Calculated properties

formula  symmetry  case  functional  remark  result  measured
Ga₃AlP₂Sb₂  R3m  -1.2% uniaxial deformation along [112̄0]  PET-OMAD-S (machine-learned potential)  -  volume 24.1 Å³/atom  -
hexagonal diamond Si  P63/mmc  -1% biaxial strain in the (11-20) plane  LDA  without LO-TO splitting  highest optical phonon frequency at Γ 514 1/cm  unstrained Si (4-layer polytype, P63/mmc): highest zone-centre phonon 516 cm⁻¹ (powder, Raman at room temperature)
CaCdZn₂S₄  Amm2  +1.5% uniaxial deformation along [100]  GGA-PBEsol  -  calculated bandgap energy 1.64 eV  -
Mg5ZnO6  Amm2  -  MVS  -  calculated bandgap energy 3.09 eV  -
RuCo₂Ni₂  R3̄m  under biaxial strain of +1.6% in the (0001) plane, other dimensions fixed  r²SCAN  -  net magnetic moment μ 1.07 Bohr magnetons per atom  -
Zr₂ReRh  P4/mmm  lattice fixed to that of Zr₂FeRh  LDA  -  density of states within about 0.2 eV of the Fermi energy 0.298 states/eV per atom  -
KTlI₂  R3m  +3% uniaxial deformation along [112̄0]  HSE06  -  lowest q = 0 optical phonon frequency ν_opt (minus sign if imaginary) 33.40 1/cm  -
Ca₂Pd₃Ag  R3̄m  -  LDA  -  heat of formation -0.64 eV per atom  -
Zr₂CoIr₃In₂  C222  biaxially strained by +3% in the (010) plane  r²SCAN  -  longest Ir bond length in the first coordination shell 3.144 Å; strain perpendicular to the (010) plane -4.436 %  -
PH₄Br  P4/nmm  [100]–[001] shear strain: +3%  rVV10  -  energy difference ΔE with respect to the unstrained lattice 0.549 meV per atom; τ 0.455 GPa  -
GaTaO4  Cmmm  -  MACE-MPA-0 (machine-learned potential)  -  heat of formation -2.57 eV per atom  -
La₃ScO  Pm3̄m  -  MACE-MPA-0 (machine-learned potential)  -  volume 26.7 Å³/atom  -